formula & space group & case & method & remark & result & experimental value \\
\hline
spinel CdIn2O4 & - & -1% biaxial strain in the (110) plane & vdW-DF-cx & - & volume 14.1 Å³ per atom & unstrained CdIn2O4 (Fd-3m): volume 13.75 Å³/atom (diffraction) \\
K2PdBr4 & I4/mmm & - & SCAN & - & volume 33.4 Å³ per atom & K2PdBr4 (P4/mmm): volume 33.79 Å³/atom (diffraction) \\
monoclinic ordered MgAl1.5Ga0.5O4 & Cm & - & DFT (PBEsol) & - & transverse speed of sound in a polycrystal 5.070 km/s; elastic Debye temperature 813.2 K & - \\
tetragonal MgRuGa & I4mm & - & DFT (PBEsol) & without LO-TO splitting & top optical phonon 315 cm⁻¹ & - \\